Compound  Space group  Method  Result  observed
tetragonal VGeBi  I4mm  N12  C13 50.31 GPa; C33 108.4 GPa; C44 43.36 GPa; Poisson's ratio (Voigt–Reuss–Hill average) 0.265; vL (polycrystal) 3.986 km/s; transverse acoustic velocity vT in polycrystalline form 2.252 km/s  -
tetragonal GeSnS4  I-4  PBEsol  C13 19.40 GPa; C33 33.07 GPa; C44 18.83 GPa; Poisson's ratio (Voigt–Reuss–Hill average) 0.249; vL (polycrystal) 2.959 km/s; transverse acoustic velocity vT in polycrystalline form 1.710 km/s  -
SrRhZn  P-6m2  HSE06  C13 34.71 GPa; C33 66.25 GPa; C44 25.12 GPa; Poisson's ratio (Voigt–Reuss–Hill average) 0.322; vL (polycrystal) 3.855 km/s; transverse acoustic velocity vT in polycrystalline form 1.975 km/s  -
rhombohedral LaCuGa2  R-3m  PBEsol  C13 50.45 GPa; C33 117.0 GPa; C44 53.15 GPa; Poisson's ratio (Voigt–Reuss–Hill average) 0.264; vL (polycrystal) 4.490 km/s; transverse acoustic velocity vT in polycrystalline form 2.542 km/s  -
trigonal yttrium monoaluminate (YAlO3)  P3m1  GAM  C13 17.23 GPa; C33 33.02 GPa; C44 21.35 GPa; Poisson's ratio (Voigt–Reuss–Hill average) 0.226; vL (polycrystal) 5.125 km/s; transverse acoustic velocity vT in polycrystalline form 3.050 km/s  YAlO3 (Pnma): longitudinal speed of sound = 8.127 km/s (isotropic value from measured K); YAlO3 (perovskite structure, Pnma): transverse speed of sound = 4.57 km/s (polycrystal)
rhombohedral AuCoS2  R-3m  r2SCAN  C13 72.25 GPa; C33 366.2 GPa; C44 25.77 GPa; Poisson's ratio (Voigt–Reuss–Hill average) 0.317; vL (polycrystal) 4.796 km/s; transverse acoustic velocity vT in polycrystalline form 2.481 km/s  -
rhombohedral MgMoCl6  R-3  PBEsol  C13 19.76 GPa; C33 64.77 GPa; C44 24.51 GPa; largest local spin magnetic moment μ_spin 1.434 μB; Poisson's ratio (Voigt–Reuss–Hill average) 0.212; vL (polycrystal) 4.199 km/s  -
tetragonal Ni2CuIn  P4/mmm  PBEsol  C13 140.8 GPa; C33 214.3 GPa; C44 105.0 GPa; Poisson's ratio (Voigt–Reuss–Hill average) 0.311; vL (polycrystal) 5.191 km/s; transverse acoustic velocity vT in polycrystalline form 2.717 km/s  -